Relaxed structures from a DFT study of Si on O's site in Pb2ZrTiO6 (R3m)

They can include metastable forms and reference structures, such as a clean host or a free molecule. Learned potentials proposed many of the starting structures, and made any amorphous part.

A periodic cell (O35Pb12SiTi6Zr6), relaxed in r2SCAN with forces of up to 0.11 eV/Å left:
60
Lattice="5.7339 -6.621 -4.7477 -2.867 8.2762 -4.7477 5.7339 6.621 4.7477" pbc="T T T"
O 4.205 2.445 -7.575
Ti 2.944 1.672 -6.277
Si 1.114 5.454 -5.73
O 5.735 -1.627 -5.305
O 4.36 0.786 -5.347
O 2.938 3.132 -5.158
O 4.442 5.72 -5.215
O 7.147 5.839 -5.225
Pb 5.853 3.332 -4.787
Pb 0.092 3.224 -4.68
Zr 5.666 0.002 -3.864
Zr 2.96 4.923 -3.898
Zr 8.679 4.993 -3.934
O 3.957 -0.654 -2.957
O 4.426 3.952 -2.884
O 2.805 6.667 -2.928
O 1.488 8.957 -2.873
O 4.229 9.009 -2.872
O 7.139 -1 -2.811
O 5.901 1.71 -2.824
O 7.179 4.063 -2.835
O 8.636 6.646 -2.8
O 7.173 8.933 -2.792
O 1.489 3.961 -2.73
Pb 6.115 -3.267 -2.592
O 0.139 1.573 -2.58
Pb 2.9 1.923 -2.546
Pb 0.07 6.585 -2.463
Pb 5.809 6.764 -2.514
O 3.162 -3.331 -2.447
Pb 8.485 1.811 -2.4
Ti 2.489 -1.193 -1.704
Ti 5.74 3.367 -1.468
Ti 2.846 8.296 -1.523
Ti 8.625 -1.6 -1.447
Ti 0.034 3.287 -1.429
O 4.072 12.649 -0.66
O 2.562 0.232 -0.601
O 5.622 4.981 -0.644
O 4.235 7.356 -0.599
O 2.833 9.903 -0.558
O 8.543 0.04 -0.514
O 4.353 2.449 -0.523
O 7.246 7.293 -0.528
O 1.463 7.387 -0.547
O 10.058 2.498 -0.447
O 7.214 2.58 -0.447
O 1.446 2.672 -0.369
Pb 8.532 5.211 -0.329
Pb 5.816 0.024 -0.055
Pb 11.385 0.057 -0.058
Pb 2.775 5.048 -0.104
Zr 5.629 6.711 0.819
Zr 2.903 1.683 0.881
Zr 8.626 1.753 0.955
O 7.026 5.398 1.55
O 4.206 5.723 1.91
O 4.463 10.68 1.856
O 2.949 3.377 1.984
Pb 5.589 3.47 2.229
